Computed values

* rhombohedral BiFeO3 (space group No. 161): rVV10 isotropic modulus of rigidity 35.6 GPa, orientation-averaged Young's modulus 96.3 GPa, aggregate Poisson's ratio 0.352, elastic constant C11 209 GPa, elastic constant C12 123 GPa, elastic constant C13 56.5 GPa; vs lab value: C11 215 GPa (by acoustic pump-probe spectroscopy, on a single crystal)
* rock-salt ZrC (space group Fm-3m): r2SCAN0 isotropic modulus of rigidity 189 GPa, orientation-averaged Young's modulus 449 GPa, aggregate Poisson's ratio 0.190, elastic constant C11 501 GPa, elastic constant C12 112 GPa, elastic constant C13 112 GPa; vs lab value: shear modulus 162 GPa (298 K), Young's modulus 410 GPa (cubic), Poisson's ratio 0.19 (298 K), C11 472 GPa (cubic, single crystal, 298 K), C12 99 GPa (rock salt, single crystal)
* tetragonal BaWO4: r2SCAN+D4 isotropic modulus of rigidity 26.8 GPa, orientation-averaged Young's modulus 70.8 GPa, aggregate Poisson's ratio 0.320, elastic constant C11 102 GPa, elastic constant C12 60.5 GPa, elastic constant C13 45.7 GPa
* rock salt MgS: HSE06 isotropic modulus of rigidity 56.0 GPa, orientation-averaged Young's modulus 136 GPa, aggregate Poisson's ratio 0.215, elastic constant C11 150 GPa, elastic constant C12 44.4 GPa, elastic constant C13 44.4 GPa